| formula | space group | case | observed | theory | remark | result |
|---|---|---|---|---|---|---|
| MoRu5 | P-62m | - | - | PET-OMAD-S (machine-learned potential) | without LO-TO splitting | highest zone-center phonon 245 cm⁻¹ |
| cadmium monosulfide | C2 | - | CdS (wurtzite, P63mc): band gap = 2.45 eV (direct) | optB88-vdW | - | calculated band gap 0.8 eV |
| Na2GaF5 | P4/mmm | - | - | PET-MAD-S 1.6 (machine-learned potential) | doubtful: the cell is unstable against strain in DFT | elastic constant C11 55.90 GPa; elastic constant C12 8.76 GPa; elastic constant C13 10.18 GPa; elastic constant C33 157.5 GPa; elastic constant C44 -21.12 GPa |
| Mg2Sc6N | Fm-3m | - | - | PBEsol | without LO-TO splitting | highest zone-center phonon 415 cm⁻¹ |
| ScPt7 | Fm-3m | - | - | PBEsol | - | volume 15 Å³ per atom |
| MoNiGa | I4mm | - | - | LDA | - | formation energy -0.2 eV per atom |
| WIrCu | P4/nmm | cell parameters taken from RuIrCu | - | r2SCAN | - | phonon-limited resistivity at 300 K 12 μΩ cm |
| BaTlO6I | P312 | - | - | HISS+SOC | - | calculated smallest direct gap 4.393 eV |
| Zr4AlGe | I422 | - | - | HSE06 | - | bulk modulus 116 GPa |
| Sr2Ni2GaGe | P4mm | - | - | r2SCAN | - | volume 23 Å³ per atom |
| RbHS | Cmcm | +2% biaxial strain in the (001) plane, other dimensions held | - | PBEsol | without LO-TO splitting | highest zone-center phonon 2543 cm⁻¹ |
| Ge2As2S5 | P-3m1 | - | - | r2SCAN+rVV10 | - | density 4.220 g/cm³; mean distance to the nearest neighbour 2.574 Å; lattice constant a 3.684 Å; lattice constant c 15.24 Å; mean distance from the As site to its 6 nearest neighbours 2.607 Å |
| H2CdO2 | Cm | - | H2CdO2 (hexagonal, P-3m1): formation enthalpy = -561 kJ/mol (298 K) | optB86b-vdW | - | formation energy -1.1 eV per atom |
| BaZnGe3 | I4mm | - | - | HSE06 | - | volume 23 Å³ per atom |
| Mg2Cd3HgS6 | P3m1 | - | - | LDA | - | volume 24 Å³ per atom |
| BaSrOsH6 | F-43m | - | - | r2SCAN+D3(BJ)-ATM | - | static dielectric constant 10 |
| SnC2N2Se2 | P-1 | cell parameters taken from SnC2N2S2 | - | r2SCAN+rVV10 | - | lowest optical phonon at the zone centre (negative if imaginary) 41.39 cm⁻¹ |
| CuAl2-type In2Cu | - | - | - | HISS | - | lowest optical phonon at the zone centre (negative if imaginary) 69.75 cm⁻¹ |
| La5YAl2C2 | I4/mmm | - | - | PBEsol | - | density of states within about 0.4 eV of the Fermi level 0.764 states/eV per atom; shear modulus (Hill average) 39.26 GPa; Young's modulus (Hill average) 97.43 GPa; Poisson's ratio (Hill average) 0.241; longitudinal speed of sound in a polycrystal 4.600 km/s; transverse speed of sound in a polycrystal 2.688 km/s |
| ScGa4AlAs6 | P3m1 | cell parameters taken from ScGa4AlP6 | - | r2SCAN | without LO-TO splitting | highest zone-center phonon 418 cm⁻¹ |
| barium zinc oxide | P3121 | - | volume = 17.00 Å³/atom (diffraction) | MACE-MPA-0 (machine-learned potential) | - | volume 18 Å³ per atom |
| Ca2Co3Au | R-3m | biaxially strained by -1% in the (10-10) plane | - | HISS | doubtful | volume 19 Å³ per atom |
| TiSn3S3Se5 | P3m1 | +1.6% strain applied along the [1-100] axis | - | HSE06+D3(BJ) | doubtful: the cells may differ in a second way, such as a distortion that only some of them made, so their differences needn't come from the stated change | calculated smallest direct gap 1.091 eV |
| PbFCl-type lanthanum sulfofluoride | - | - | - | r2SCAN | without LO-TO splitting | highest zone-center phonon 340 cm⁻¹ |